First-principles data

With r2SCAN+rVV10, we obtain for orthorhombic GaYTe$_3$ (Cmc2$_1$) a calculated band gap of 0.66 eV. Calculations on orthorhombic Bi$_3$Mg$_4$Sr$_2$Sb (Amm2) with PBEsol+D3(BJ) yield a S-wave velocity of the polycrystalline material of 1.445 km s⁻¹ and a θ$_D$ from elastic constants of 159.2 K. Calculations on trigonal ZnCdMg$_4$O$_6$ (P$\bar{3}$m1) (-2.4% uniaxial strain along [0001]) with PBEsol yield a strain energy E$_s$ of 5.099 meV atom⁻¹ and a uniaxial stress σ (positive in tension) of -6.515 GPa. Calculations on orthorhombic Hg$_2$Cd$_3$S$_4$Te (Imm2) (+3% biaxial strain in the (100) plane) with Stillinger-Weber (force field) yield a strain energy E$_s$ of 15.26 meV atom⁻¹ and an average in-plane stress (tensile positive) of 2.987 GPa. With r2SCAN, we obtain for NbIrCo2 (P4/mmm) (-0.8% biaxial strain in the (110) plane) an out-of-plane strain normal to (110) of 0.507 %. Calculations on tetragonal In$_2$NaRbSi$_2$ (P4mm) with PBEsol yield a ΔH$_f$ of 0.04 eV/atom. Calculations on CuAl2-type NiTa$_2$ (I4/mcm) with HSE06 yield a volume of 15.4 Å³/atom. As measured, NiTa2 (I4/mcm) has a volume of 15.69 Å³/atom (diffraction). Calculations on B2 CoGa (Pm-3m) (at 6 GPa) with PBEsol (remark: without LO-TO splitting) yield an ω$_{max}$(Γ) of 260 cm-1. Calculations on orthorhombic Mn$_2$MgO$_3$ (Immm) (on the lattice of MgCu2O3) with r2SCAN+rVV10 yield a net spin moment of 1.66 μB/atom. With r2SCAN+D3(BJ), we obtain for rhombohedral La$_3$N$_2$ (R$\bar{3}$m) a minimum optical phonon frequency ω$_{min}$ at the Γ point (imaginary modes negative) of 60.93 cm-1. Calculations on orthorhombic Al$_3$CuTiPt (Pmm2) with r2SCAN yield a density of states within about 0.2 eV of the Fermi energy of 0.458 states/eV per atom, a polarization-averaged intraband plasma energy of 3.635 eV and a bulk resistivity × MFP, directional mean of 16.88 10⁻¹⁶ Ω m². With HSE06, we obtain for palmierite-type Nb$_2$Ba$_3$O$_8$ (-3% biaxial strain in the (10-10) plane, other dimensions held) a calculated band gap of 6.26 eV. Calculations on tetragonal ZnRu$_3$V$_2$ (P4/mmm) (-1.6% uniaxial strain along [001]) with PET-OMAD-S (machine-learned potential) yield a volume of 13.0 Å³/atom. Calculations on BaWF6 (Fm-3m) (+2% uniaxial strain along [001], other dimensions held) with optB88-vdW (remark: doubtful: the average over energy may be far from the value at the Fermi level itself, and can even change the other way) yield a density of states within about 0.2 eV of the Fermi energy of 1.953 states/eV per atom. Calculations on BeCdGeS3O (No. 1) with r2SCAN yield a volume of 18.7 Å³/atom. Calculations on rhombohedral NbCsCl$_6$ (R$\bar{3}$) with PBEsol yield a static dielectric constant ε$_0$ of 8.8.